First-principles data

PBEsol run on γ-P3N5 [Imm2], +2.4% biaxial strain in the (001) plane finished: static k value = 10.6; vs experiment: P3N5 (amorphous): static permittivity = 4.4 (film, 298 K, plasma-deposited, independent of frequency)
LDA run on SrTiO3 [Pm-3m], at 20 GPa finished: static k value = 105.3; vs experiment: SrTiO3 (cubic perovskite, Pm-3m) at ambient pressure: static permittivity = 345 (single crystal, THz time-domain spectroscopy)
PBEsol run on Mg4Ta2S9 [P-3c1] (remark: doubtful) finished: static k value = 28.1
r2SCAN run on rhombohedral perovskite potassium metaniobate finished: static k value = 33.4; vs experiment: KNbO3 (Amm2): static permittivity = 700 (293 K, approximate value)
PBEsol run on LiZnP (lithium zinc phosphide) [F-43m] finished: static k value = 15.1; vs experiment: static permittivity = 9.6 (zincblende)
PBE run on SrSnO3 (strontium tin oxide) [I4/mcm], on the lattice of SrTiO3 finished: static k value = 15.6; vs experiment: unstrained SrSnO3 (perovskite, Pnma): static permittivity = 18 (ceramic, 293 K, at 1 MHz)
PBEsol run on ordered Sn0.25Si0.75O2 [C2/m], +2% biaxial strain in the (010) plane (remark: doubtful) finished: static k value = 17.9
PBE+D3(BJ) run on 2H-SnS2 [P-3m1], -1.2% biaxial strain in the (0001) plane finished: static k value = 14.8; vs experiment: unstrained SnS2 (P-3m1): static permittivity = 6.2 (along c)
PBEsol run on CaHgOS [P63mc] (remark: doubtful) finished: static k value = 21.2
LDA run on rock-salt silver monochloride [Fm-3m], +2% biaxial strain in the (001) plane, other dimensions held finished: static k value = 13.4; vs experiment: unstrained AgCl (Fm-3m): static permittivity = 12.3 (at 2 MHz)
PBEsol run on TiSiC2 [P3m1] finished: static k value = 19.6
r2SCAN run on cubic caesium hexafluoroaluminate, -1% uniaxial strain along [111] finished: static k value = 9.3
PBE+D3(BJ) run on orthorhombic SiS2 [Ibam] finished: static k value = 5.5
PBEsol run on ordered Mg0.25Zn0.75O [Amm2], -1.2% uniaxial strain along [010] (remark: doubtful) finished: static k value = 8.8
PBE run on In2YAlN4 [Cm] (remark: doubtful) finished: static k value = 12.7
r2SCAN+D3(BJ)-ATM run on CaTiO3 (calcium titanium trioxide) [P4mm] finished: static k value = 52.8; vs experiment: CaTiO3 (perovskite, Pnma): static permittivity = 165 (298 K)
PBEsol run on ordered AlAs0.875Sb0.125 [Pmm2] (remark: doubtful) finished: static k value = 12.0
PBEsol run on argutite (germanium(IV) oxide), at 6 GPa finished: static k value = 13.1; vs experiment: GeO2 (P42/mnm) at ambient pressure: static permittivity = 14.5 (single crystal, in the basal plane, infrared reflectance)
PBEsol run on Li3Bi (trilithium bismuthide) [P63/mmc] (remark: doubtful) finished: static k value = 14.0
PBEsol+D4 run on 2H delafossite copper(I) gallium oxide finished: static k value = 10.4
PBEsol run on alpha-BIBO, -2.4% uniaxial strain along [001], other dimensions held finished: static k value = 8.2; vs experiment: unstrained BiB3O6 (α, C2): static permittivity = 13.8 (single crystal, 298 K, eps33 component, constant stress, impedance method)
PBE run on chalcopyrite magnesium silicon diphosphide [I-42d], -1.5% biaxial strain in the (001) plane finished: static k value = 11.0
LDA run on MgO [Fm-3m] finished: static k value = 9.3; vs experiment: static permittivity = 10 (298 K)
PBEsol run on PbSb2O6 [P-31m], +1.6% biaxial strain in the (10-10) plane finished: static k value = 19.2
r2SCAN+D4 run on Mg2ZnO3 [P-3m1], +1.6% uniaxial strain along [0001], other dimensions held finished: static k value = 14.2
PBEsol run on Ca2NH (dicalcium nitride hydride) [P-3m1], -2% uniaxial strain along [0001] finished: static k value = 16.2
PBE run on MgS [P63mc] finished: static k value = 6.7; vs experiment: MgS (rock salt, Fm-3m): static permittivity = 11
PBE run on sphalerite zinc telluride, -3% biaxial strain in the (110) plane (remark: doubtful) finished: static k value = 11.6; vs experiment: unstrained ZnTe (zincblende, F-43m): static permittivity = 9.86 (infrared lattice spectra)
PBEsol run on ordered Mg0.5Zn0.5GeO3 [R3] finished: static k value = 13.0
r2SCAN run on GaAl2B3N6 [P3m1] finished: static k value = 10.2
PBEsol run on wurtzite aluminium nitride [P63mc], +1.5% biaxial strain in the (0001) plane finished: static k value = 9.0; vs experiment: unstrained AlN (wurtzite, P63mc): static permittivity = 8.8
PBE run on ferroelectric orthorhombic zirconium(IV) oxide finished: static k value = 28.7; vs experiment: ZrO2 (phase not stated): static permittivity = 25 (gate dielectric)